1. cubic Mn3 Pd1 (No. 221): HISS magnetic moment per atom 3.01 Bohr magnetons per atom
2. orthorhombic Al1 Zr3 (No. 25): r²SCAN average volume per atom 21.5 A^3/atom [measured: Al1 Zr3 (Pm-3m): volume = 21.18 Å³/atom (diffraction)]
3. TaAu3 (P4/mmm): HISS average volume per atom 17.4 A^3/atom
4. cubic Al1 Pd3 (No. 221): GGA-PBEsol average DOS within approximately ±0.2 eV of the Fermi level 0.798 states/eV per atom, average Fermi velocity 3.584 10⁵ m/s
5. HfZrTi2N4 (I4/mmm): r²SCAN average volume per atom 10.8 A^3/atom
6. tetragonal digallium pentatelluride (No. 87), -1.2% uniaxial deformation along [001]: r²SCAN unit cell dimension a 8.176 angstrom, lattice constant c 6.836 angstrom, density ρ 5.651 g cm⁻³, mean nearest-neighbor separation 2.702 angstrom, distance from tellurium to the closest atom in its first coordination shell 2.646 angstrom, distance from tellurium to the furthest atom in its first coordination sphere 3.042 angstrom [measured: unstrained Ga2Te5 (I4/m): a = 7.913, c = 6.848 Å (X-ray diffraction); unstrained Ga2Te5 (tetragonal, I4/m): density = 5.85 g/cm³ (single crystal, directly measured density)]
7. GaAlN2 (Cm): DFT-LDA average volume per atom 10.7 A^3/atom
8. tetragonal Ba1 H6 Mg2 (No. 123): PET-OMAD-S (machine-learned potential) bulk elastic modulus 41 GPa
9. cubic Ga1 Hf1 Ir1 Mg1 (No. 216): GGA-PBEsol lowest optical-branch frequency at the BZ center (negative for an imaginary mode) 97.43 1/cm
10. cubic Ca1 In1 Li1 Lu1 (No. 216): optB86b-vdW average DOS within approximately ±0.2 eV of the Fermi level 0.619 states/eV per atom, average Fermi velocity 3.890 10⁵ m/s, shear modulus (VRH average) 27.60 GPa, Hill Young's modulus EH 67.80 GPa, C11 62.48 GPa, C12 31.09 GPa
11. cubic Au4 Cs3 Rb1 (No. 221): r²SCAN calculated energy band gap 1.97 eV
12. tetragonal Cu1 Gd1 Ge2 Mn1 (No. 119), (100)-plane biaxial strain: -1.2%: SevenNet-l3i5 (machine-learned potential) ΔE vs. the undeformed cell 1.771 meV per atom, average in-plane stress (tensile positive) -1.386 GPa
13. trigonal Hg4 S3 Se3 Zn2 (No. 156): GGA-PBEsol lowest optical-branch frequency at the BZ center (negative for an imaginary mode) 17.58 1/cm
14. rhombohedral Cs1 Mg1 N3 O6 (No. 146): r²SCAN static k value 6.1
15. Pb6SSe5 (C2/m): TPSS calculated energy band gap 0.41 eV
16. rhombohedral Ge3 In2 S6 (No. 160): r²SCAN+rVV10 average DOS within approximately ±0.4 eV of the Fermi level 0.145 states/eV per atom
17. tetragonal C5 Cr4 (No. 87): PBEsol+DMFT largest screened d-shell local moment in the paramagnetic phase 0.253 μ_B, maximum instantaneous local moment of a d shell 1.846 μ_B, quasiparticle mass renormalization 1.256
18. tetragonal Ag1 Al1 S4 Sn1 (No. 82), (001)-plane biaxial strain: -0.8%: r²SCAN average volume per atom 24.0 A^3/atom
19. tetragonal Cu2 Hg1 Pb1 Te4 (No. 121): GGA-PBEsol average volume per atom 30.3 A^3/atom
20. tetragonal Al1 Ba1 Ga1 Se4 (No. 125), (001)-plane biaxial strain: +1.5%: MACE-MPA-0 (machine-learned potential) (remark: without LO-TO splitting) highest-frequency Γ mode without LO–TO splitting 369 1/cm
21. rhombohedral As2 Ca1 Li4 (No. 166): PET-OMat-S+D3(BJ) (machine-learned potential) (remark: without LO-TO splitting) highest-frequency Γ mode without LO–TO splitting 476 1/cm
22. tetragonal Mo1 Pd1 Zr2 (No. 123), constrained to the Ta2MoPd lattice: PET-MAD-S 1.6 (machine-learned potential) (remark: without LO-TO splitting) highest-frequency Γ mode without LO–TO splitting 251 1/cm
23. monoclinic Cd1 Se3 Te1 Zn3 (No. 8): GGA-PBEsol calculated energy band gap 0.32 eV
24. HfSn2PtS8 (C2/m): SevenNet-0 (machine-learned potential) (remark: without LO-TO splitting) highest-frequency Γ mode without LO–TO splitting 320 1/cm
25. LiAuAl2S4 (I-4): PET-MAD-S 1.6 (machine-learned potential) lowest optical-branch frequency at the BZ center (negative for an imaginary mode) -28.89 1/cm
26. rhombohedral tellurium disulfide (No. 166), biaxially strained by -3% in the (0001) plane, cell otherwise fixed: DFT-LDA lowest optical-branch frequency at the BZ center (negative for an imaginary mode) 134.3 1/cm
27. hexagonal Mg1 Se2 Sn1 (No. 186), -0.8% uniaxial deformation along [1-100]: DD-PBE0 calculated energy band gap 1.53 eV
28. Ag3Ge (Pm-3m): rev-vdW-DF2 average DOS within approximately ±0.2 eV of the Fermi level 0.332 states/eV per atom, average Fermi velocity 10.13 10⁵ m/s
29. tetragonal P2 Ru2 Y1 (No. 139), +3.38% shear, axes [100] and [001]: HSEsol lowest optical-branch frequency at the BZ center (negative for an imaginary mode) 108.8 1/cm
30. tetragonal Al2 N1 P1 (No. 115): HSE transverse sound velocity vt of the polycrystalline aggregate 4.986 km s⁻¹, Debye temperature (elastic) 676.0 K
31. monoclinic Ga4 N2 P1 Sb1 (No. 6): r²SCAN density ρ 5.708 g cm⁻³, mean nearest-neighbor separation 2.094 angstrom, unit cell dimension a 5.021 angstrom, lattice parameter b 3.535 angstrom, lattice constant c 7.534 angstrom, conventional unit-cell parameter β 90.46 deg
32. MgLaCuP2 (P3m1): DFT-LDA bulk elastic modulus 89 GPa